Simulation summary

Measurements on unstrained V5B2Si (I4/mcm) find a volume of 11.38 Å³/atom (diffraction). According to PET-OMat-S (machine-learned potential), T2-V₅B₂Si (+1% biaxial strain parallel to (001)) has a volume of 11.4 Å³ per atom.
According to DFT-PBEsol, YHfZr₃AlN₂ [No. 156] has a lattice constant a of 3.238 Å, a lattice constant c of 15.34 Å, a density of 7.105 g/cm³, a mean distance to the nearest neighbour of 2.456 Å, a shortest distance from N to its first shell of neighbours of 2.215 Å and a longest distance from N to its first shell of neighbours of 2.277 Å.